| compound | space group | case | theory | remark | result | measured |
|---|---|---|---|---|---|---|
| Cu2Eu3Mg2P4 | P-3m1 | - | HSE12s | - | atomic volume 21.6 Å³/atom | - |
| GeN4SiSr2 | I-4 | at the lattice parameters of Ca2GeSiN4 | B3PW91 | - | theoretical lowest direct bandgap 5.677 eV | - |
| Cs2O2S2W | C2/c | -1.5% equibiaxial strain in (001) | r2SCAN | - | theoretical lowest direct bandgap 3.179 eV | - |
| RbKZn2Sb2 | P-3m1 | - | PET-OMat-S (machine-learned potential) | - | elastic stiffness coefficient c44 9.90 GPa; VRH Poisson's ratio 0.195; longitudinal acoustic velocity (polycrystalline average) 3.339 km s⁻¹; speed of sound (shear waves, polycrystal) 2.054 km s⁻¹; Debye temperature (elastic) 209.2 K | - |
| Mn6InGaC2 | Fm-3m | - | r2SCAN | - | electronic density of states near the Fermi level (within about 0.2 eV) 0.423 states/eV per atom; spin polarization around the Fermi energy -44.59 %; highest spin moment of any atom 3.197 Bohr magnetons | - |
| NaCl-type MgSe | - | at 1.5 GPa | WC | - | theoretical lowest direct bandgap 2.649 eV | MgSe (zincblende, F-43m) at ambient pressure: band gap 4.0 eV |
| Al3Nb2 | Fdd2 | - | WC | - | electronic density of states near the Fermi level (within about 0.2 eV) 0.591 states/eV per atom | - |
| P2TiY | R-3m | - | rMS-RPBEl | - | electronic density of states near the Fermi level (within about 0.2 eV) 0.529 states/eV per atom; average vF 4.308 10⁵ m/s | - |
| B2 BaTe | - | -1.5% equibiaxial strain in (001) | mBJ | - | theoretical bandgap energy 1.40 eV | - |
| Pb3CdS2Se2 | R3m | +3.6% shear strain between [11-20] and [1-100] | HSE06 | - | theoretical lowest direct bandgap 1.088 eV; ΔE vs. the undeformed cell 1.539 meV/atom; shearing stress 0.391 GPa | - |
| AgGeHf | P-6m2 | - | PBEsol | - | atomic volume 17.4 Å³/atom | - |
| Ag2BaS4Si | I222 | - | HSE06 | doubtful | theoretical lowest direct bandgap 2.625 eV; orientationally averaged effective hole mass (harmonic average) 0.519 m₀ | Ag2BaS4Si (I-42m): smallest direct gap 2.7 eV (powder, diffuse reflectance) |